Computed values

the gold tin molybdenum sulfide Au2SnMoS6 [P-1] was studied in r²SCAN+rVV10, where its calculated direct band gap equals 0.59 eV.

Within r²SCAN+rVV10, Ru4Si5O20 [C2] is found to have a total magnetic moment per atom of 0.00 μB/atom.

Within r²SCAN, the zirconium molybdenum nitride Zr3MoN6 [Ia-3] is found to have a mean atomic volume of 12.5 Å³/atom.

OsSbO4 [P2_1/m] was studied in HSE06, where its calculated direct band gap equals 1.88 eV.

the copper iron fluoride Cu2FeF6 [P2_12_12] was studied in r²SCAN+U, where its mean atomic volume equals 11.7 Å³/atom.

TbZrVO6 [Pc] was studied in r²SCAN (remark: 4f levels left out), where its calculated direct band gap equals 2.83 eV.

Within r²SCAN, CuNiSrLi2N2 [Amm2] is found to have a formation energy of -0.47 eV per atom.

divanadium phosphide [Amm2] was studied in r²SCAN, where its volumetric mass density equals 5.87 g/cm3, its energy above the lowest-energy combination of other phases equals 16 meV atom⁻¹, its crystal binding energy relative to isolated atoms equals 5.10 eV per atom and its total density of states (TDOS) at EF equals 0.63 per eV per atom.

Within r²SCAN+U, the nickel oxide Ni6O7 [P-1] is found to have an incompressibility of 174 GPa.

Within r²SCAN+rVV10, the vanadium aluminum arsenide V2AlAs3 [P2_1] is found to have a formation energy of -0.56 eV per atom.

Within HSE06, the iridium tungsten oxide Ir2WO6 [P4_2/mnm] is found to have a mean atomic volume of 10.9 Å³/atom.

Al6O10 [C2/m] was studied in r²SCAN, where its total magnetic moment per atom equals 0.00 μB/atom.

Within r²SCAN+DMFT at 600 K with U = 7.9 eV and a fixed double counting, the cobalt nickel germanide Co8NiGe [Cmmm] (u: 7.9, double counting: fixed, bands: r2scan, kelvin: 600) is found to have a percentage of magnetic-ion-derived states at the poorer edge of the DMFT gap Eg, reported as 0 if Eg is zero or set by a wide band of 0.00 %.

the zirconium tantalum vanadium selenide ZrTaV2Se6 [R-3] was studied in r²SCAN+rVV10, where its maximum on-site magnetic moment equals 2.13 μ_B, its magnetization equals 0.00 T, its abs(P(EF)) equals 0.00 % and its energy by which FM order is favored over the best competing order equals -84 meV per magnetic atom.

Within r²SCAN+rVV10, Sn3Bi2Te2S4 [R-3m] is found to have a volumetric mass density of 6.32 g/cm3, an energy above the lowest-energy combination of other phases of 55 meV atom⁻¹ and a crystal binding energy relative to isolated atoms of 3.37 eV per atom.

the gallium molybdenum oxide GaMoO4 [I4_1/a] was studied in r²SCAN, where its shear modulus G equals 82.4 GPa and its Young's modulus E equals 225 GPa.

the copper silicide Cu5Si3 [Cmcm] was studied in r²SCAN, where its volumetric mass density equals 6.56 g/cm3, its energy above the lowest-energy combination of other phases equals 154 meV atom⁻¹, its crystal binding energy relative to isolated atoms equals 4.09 eV per atom and its total density of states (TDOS) at EF equals 0.27 per eV per atom.

Within r²SCAN, strontium triarsenide [C2/m] is found to have a volumetric mass density of 5.08 g/cm3, an energy above the lowest-energy combination of other phases of -40 meV atom⁻¹, a crystal binding energy relative to isolated atoms of 3.32 eV per atom and a total density of states (TDOS) at EF of 0.05 per eV per atom.

TaAgSb2S6 [P-1] was studied in r²SCAN+rVV10, where its formation energy equals -0.53 eV per atom.

MnSi2B2O8 [Pnma] (double counting: following, bands: pbesol, kelvin: 600) was studied in PBEsol+DMFT at 600 K, where its percentage of magnetic-ion-derived states at the poorer edge of the DMFT gap Eg, reported as 0 if Eg is zero or set by a wide band equals 62 %.

A (113) slab of calcium lutetium cobalt carbide CaLuCo2C2 [P-4m2] was studied in r²SCAN, where its surface formation energy equals 1.79 J/m2.

Within r²SCAN+rVV10, the cesium cadmium telluride Cs2Cd3Te4 [Ibam] is found to have a mean atomic volume of 37.9 Å³/atom. In experiments on Cs2Cd3Te4 (Ibam), the volume is 37.08 Å³/atom (diffraction).

Within r²SCAN, the barium silver tantalum oxide Ba2AgTaO5 [Cmcm] is found to have a formation energy of -2.69 eV per atom.

Within r²SCAN, the potassium actinium germanide KAcGe [Pnma] is found to have a mean atomic volume of 37.1 Å³/atom.